{"formula": "Y-Ni-Au compound Y2NiAu", "sg": "Fm-3m, #225", "xc": "r²SCAN", "heat of formation [eV atom⁻¹]": -0.58}
{"formula": "lanthanum titanium tantalum oxide (LaTiTaO6)", "sg": "C2, #5", "xc": "GGA-PBE", "heat of formation [eV atom⁻¹]": -3.18}
{"formula": "sodium iron oxide (NaFeO3)", "sg": "Pmc21, #26", "xc": "HSE06", "heat of formation [eV atom⁻¹]": -1.09}
{"formula": "ScTiN2", "sg": "R-3m", "xc": "r²SCAN", "heat of formation [eV atom⁻¹]": -2.06}
{"formula": "Cd3Cr2O6", "sg": "C2/m", "xc": "r2SCAN+U", "heat of formation [eV atom⁻¹]": -1.71}
{"formula": "HfZrTa4Si2", "sg": "I-4m2", "xc": "GGA-PBE", "heat of formation [eV atom⁻¹]": -0.47}
{"formula": "Ba-Sn compound Ba2Sn", "sg": "Fm-3m, #225", "xc": "r2SCAN+rVV10", "heat of formation [eV atom⁻¹]": -0.72}
{"formula": "K6Mn7Sb3O18", "sg": "P-1, #2", "xc": "r2SCAN+U", "heat of formation [eV atom⁻¹]": -1.90}
{"formula": "calcium titanium iridium oxide (CaTiIrO6)", "sg": "P21, #4", "xc": "r2SCAN+rVV10", "heat of formation [eV atom⁻¹]": -2.20}
{"formula": "VCrRh6", "sg": "Pmmn", "xc": "r²SCAN", "heat of formation [eV atom⁻¹]": -0.28}
{"formula": "LaScOSe2", "sg": "C2/m", "xc": "r2SCAN+rVV10", "heat of formation [eV atom⁻¹]": -2.77}
{"formula": "strontium gadolinium aluminum oxide (Sr2GdAlO5)", "sg": "Ima2, #46", "xc": "r²SCAN", "heat of formation [eV atom⁻¹]": -3.33}
{"formula": "Cr2TiO8", "sg": "C2/m", "case": "no spin", "xc": "r²SCAN", "heat of formation [eV atom⁻¹]": -2.13}
{"formula": "tantalum tungsten molybdenum arsenide (Ta3W4Mo2As)", "sg": "P4/nmm, #129", "xc": "r²SCAN", "heat of formation [eV atom⁻¹]": -0.17}
{"formula": "H2SO4", "sg": "P21/c", "xc": "r2SCAN+D4", "heat of formation [eV atom⁻¹]": -1.22, "experiment": "H2SO4 (phase not stated): formation enthalpy = -193.1 kcal/mol (from rhombic sulfur and gaseous elements)"}
{"formula": "cesium copper indium chloride (Cs2CuInCl6)", "sg": "P4/mmm, #123", "xc": "r2SCAN+rVV10", "heat of formation [eV atom⁻¹]": -1.69}
{"formula": "BaPt2As2", "sg": "P21/m", "case": "no spin", "xc": "r²SCAN", "heat of formation [eV atom⁻¹]": -0.86}
{"formula": "CH2O2", "sg": "Pna21, #33", "xc": "GGA-PBE", "heat of formation [eV atom⁻¹]": -0.91}
{"formula": "iridium triantimonide", "sg": "Im-3, #204", "xc": "r²SCAN", "heat of formation [eV atom⁻¹]": -0.40, "experiment": "formation enthalpy = -182 kJ/mol (powder, high-temperature direct synthesis calorimetry)"}
{"formula": "cesium lead bromide", "sg": "C2/c, #15", "xc": "HSEsol", "heat of formation [eV atom⁻¹]": -1.38}
{"formula": "CuVF6", "sg": "P4/mmm", "xc": "r2SCAN+U", "heat of formation [eV atom⁻¹]": -2.49}
{"formula": "Lu-Ni-Sn compound Lu2NiSn6", "sg": "Cmmm, #65", "xc": "r²SCAN", "heat of formation [eV atom⁻¹]": -0.39}
{"formula": "cesium chloride (CsCl4)", "sg": "Pm-3m, #221", "xc": "r²SCAN", "heat of formation [eV atom⁻¹]": -0.80}
{"formula": "tin telluride", "sg": "Pnma, #62", "xc": "HSEsol", "heat of formation [eV atom⁻¹]": -0.27, "experiment": "SnTe (Fm-3m): formation enthalpy = -61.3 kJ/mol (298 K)"}